niobium boride Nb3B4 [Immm] by r²SCAN => lattice constant a 3.145 Å, lattice constant b 3.303 Å, lattice constant c 14.09 Å, density 7.304 g/cm³, mean distance to the nearest neighbour 2.071 Å, shortest distance from B to its first shell of neighbours 1.809 Å [experiment: a = 3.137, b = 3.305, c = 14.82 Å (diffraction, on the paper's own axes), density 7.3 g/cm³]
HgGaAlTe3Se [P1] by SevenNet-l3i5+D3(BJ) (machine-learned potential) => bulk modulus 32 GPa
copper diselenide [P63/mmc] by r²SCAN => volume 20.7 Å³ per atom [experiment: CuSe2 (Pnnm): volume 20.40 Å³/atom (diffraction)]
copper zinc gallium telluride CuZn2GaTe4 [I-42m], lattice fixed to that of CuCd2GaTe4 by r²SCAN => mean distance to the nearest neighbour 2.702 Å, mean distance from the Zn site to its 4 nearest neighbours 2.744 Å
hafnium iridium germanide HfIrGe [P-6m2] by GGA-PBEsol => energy of formation -0.81 eV per atom
MoN [P63/mmc], +1% uniaxial strain along [0001] by rev-vdW-DF2 => density of states within about 0.2 eV of the Fermi level 0.388 states/eV per atom, energy relative to the unstrained cell 1.909 meV/atom, uniaxial stress, positive in tension 6.413 GPa
Nb-W-Mo compound NbW2Mo [F-43m] by r²SCAN => lattice constant a 6.382 Å, density 14.22 g/cm³, mean distance to the nearest neighbour 2.764 Å
GaIn4As3P2 [R3m], at 3 GPa by SG4 (remark: without LO-TO splitting) => top optical phonon 337 cm⁻¹